Calculated properties

Compound, Space group, System, Functional, Remark, Result, lab value
Au2BrI, Amm2, -1% biaxial strain in the (010) plane, PBE+D3(BJ), -, unit-cell parameter a 3.766 Å; unit-cell edge length b 7.008 Å; cell parameter along the c axis 8.336 Å; mass density 9.068 g/cc; mean NN distance 2.608 Å; distance from iodine to the closest atom in its first coordination shell 2.668 Å, -
ordered Sc0.75Ga0.25N, R-3m, -, WC, -, calculated band gap 0.4 eV, -
Al2B2N3P, Pmm2, at a pressure of 2 GPa, LDA, -, electron effective mass 0.41 mₑ, -
ordered Cs0.5Li0.5Se, P63/mmc, -, PBE+D4, -, calculated smallest direct gap 1.406 eV, -
GeBiInTe4, I-4m2, -, PET-OMAD-S (machine-learned potential), without LO-TO splitting, highest optical phonon frequency at Γ 125 1/cm, -
NbWMoNi, F-43m, -, MACE-MPA-0 (machine-learned potential), without LO-TO splitting, highest optical phonon frequency at Γ 185 1/cm, -
NiO, Fm-3m, -0.8% biaxial strain in the (110) plane, r²SCAN, not the ground state, largest local magnetic moment (spin contribution) 1.695 Bohr magnetons, "unstrained NiO (Fm-3m): ordered moment 2 μB (for Ni, bulk)"
B2 RuAl, Pm-3m, -, WC, -, DOS near E_F (about ±0.2 eV) 0.784 states/eV per atom; Fermi-surface average of v_F 5.623 10⁵ m/s, -
TiSnS3Se, P3m1, -, LDA, doubtful: it includes the strain energy of another functional's geometry, formation energy -1.0 eV atom⁻¹, -
HfZr2S5Se, P3m1, -, PBE, doubtful: it includes the strain energy of another functional's geometry, formation energy -1.6 eV atom⁻¹, -
Li2MnNbO4, Imma, -, PBE, -, longest O bond length in the first coordination shell 2.270 Å, -
PbSn, F222, -, LDA, -, average volume per atom 29 A^3/atom, -
PbSi2C3, P63mc, -, PET-OMat-S (machine-learned potential), -, average volume per atom 13 A^3/atom, -
Sn2ZnO3, C2/m, under biaxial strain of +1% in the (001) plane, PBEsol, -, average volume per atom 16 A^3/atom, -
Sn2SeTe, -, sheet, GLLB-SC, "doubtful: the k-points may have missed a band edge, or a crossing of bands", electron effective mass 0.12 mₑ, -
La2Y2Lu2O9, P3m1, -1.2% uniaxial strain along [0001], PBE, -, "elastic strain energy 0.720 meV/atom; uniaxial stress (+ tensile, − compressive) -1.324 GPa", -
Pb2SbNbO6, Amm2, -, PBE, -, calculated band gap 0.4 eV, -
ordered Hf0.75Zr0.25O2, Pmm2, -, PBE, -, unit-cell parameter a 3.598 Å; unit-cell edge length b 7.193 Å; cell parameter along the c axis 5.241 Å; mass density 9.239 g/cc; mean NN distance 2.066 Å; distance from zirconium to the closest atom in its first coordination shell 2.076 Å, -
In2GaP3, P3m1, -, PET-OMat-S+D3(BJ) (machine-learned potential), -, average volume per atom 24 A^3/atom, -
TiMo3Se4Te4, Pm, -, LDA, -, DOS near E_F (about ±0.4 eV) 0.498 states/eV per atom, -
TiSnSe4, -, sheet, PBEsol, -, vacuum work function 5.8 eV, -
Mg5Zn2O7, I4/mmm, -2.4% strain applied along the [001] axis, PBE, -, average volume per atom 10 A^3/atom, -
B27 titanium monosilicide, -, +1.6% strain applied along the [010] axis, r²SCAN, -, average volume per atom 15 A^3/atom, -
RuIr, P4/mmm, under biaxial strain of +0.75% in the (001) plane, PBEsol, -, minimum optical phonon frequency ω_min at the Γ point (imaginary modes negative) 156.0 1/cm, -
In5Cl9, R-3c, at a pressure of 1.5 GPa, PBEsol, -, electron effective mass 0.61 mₑ, -
YSc2N3, P-3m1, -, r²SCAN, -, G_Hill 147.4 GPa; modulus of elasticity (Hill average) 353.0 GPa; elastic stiffness c11 390.2 GPa; elastic stiffness c12 100.3 GPa; elastic stiffness c13 89.91 GPa, -
SrPbCl4, R-3m, -, HSE06@PBE, -, calculated band gap 5.2 eV, -
K3P (potassium phosphide), P63/mmc, -, PET-OMAD-S+D3(BJ) (machine-learned potential), -, compression modulus 17 GPa, -
Pd3Zn3Al2, Pmm2, -, PBE, -, longest Pd bond length in the first coordination shell 2.873 Å, -
SnTe (tin telluride), R-3m, lattice fixed to that of GeTe, LDA, -, G_Hill 37.02 GPa; modulus of elasticity (Hill average) 97.83 GPa; ν_H 0.321; aggregate compressional wave velocity V_P 4.229 km s⁻¹; polycrystalline transverse sound velocity 2.171 km s⁻¹; Θ_D (elastic) 244.2 K, "unstrained SnTe (Fm-3m): shear modulus 20.8 GPa (isotropic average of measured elastic constants), Young's modulus 51.2 GPa (ultrasonic pulse echo), Poisson's ratio 0.267 (isotropic average of measured elastic constants), longitudinal speed of sound 3.23 km/s (298 K), transverse speed of sound 1838 m/s; unstrained SnTe (phase not stated): Debye temperature 132 K (85 to 250 K, from Mössbauer recoil-free fraction, Mössbauer effect)"
Au, Im-3m, -, WC, -, Fermi-surface average of v_F 14.03 10⁵ m/s, -
ScTe2Sb3Se, R3m, under biaxial strain of -3% in the (10-10) plane, r²SCAN, doubtful, DOS near E_F (about ±0.2 eV) 0.166 states/eV per atom, -